When MnCl2 (R-3m) is measured, the formation enthalpy is -483.8 kJ/mol, or -1.671 eV/atom (298 K). Calculations on MnCl₂ in Pbcn with r²SCAN+U+rVV10 yield an E_f of -1.63 eV/atom.

Calculations on Sm₄MnNi₃Si₄ in Pm with LDA yield an E_f of -0.71 eV/atom.

In experiments on Fe2O3 (trigonal, R-3c), the formation enthalpy is -822.2 kJ/mol (293 K). Calculations on Fe₂O₃ in Pnnm with r²SCAN+U yield an E_f of -1.58 eV/atom.

Calculations on PbHfF₇ in Pm with PBE yield an E_f of -2.97 eV/atom.

With r²SCAN, we obtain for KCuAgAs₄ in F222 an E_f of -0.17 eV/atom.

With r²SCAN, we obtain for ZrTaNi in Pnma an E_f of -0.17 eV/atom.

With r²SCAN+U, we obtain for Mn₇O₁₂ in P1̄ an E_f of -1.91 eV/atom.

With r²SCAN, we obtain for Ra₂LaBiO₆ in R3̄ an E_f of -2.55 eV/atom.

In the lab, LiCuO (I4/mmm) shows a formation enthalpy of -391.1 kJ/mol (powder, 298 K, HCl solution calorimetry at room temperature). With r²SCAN, we obtain for LiCuO in Cmme an E_f of -1.26 eV/atom.

With r²SCAN, we obtain for NiRuSb₆ in C2/m an E_f of -0.21 eV/atom.

Experimentally, Pt2Al3 (P-3m1) has a formation enthalpy of -475 kJ/mol (quoted from the de Boer and Pretorius compilations). Calculations on Pt2Al3 in P-3m1 with PBE yield an E_f of -0.98 eV/atom.

With r²SCAN+U, we obtain for BiNiO₃ in R3c an E_f of -1.15 eV/atom.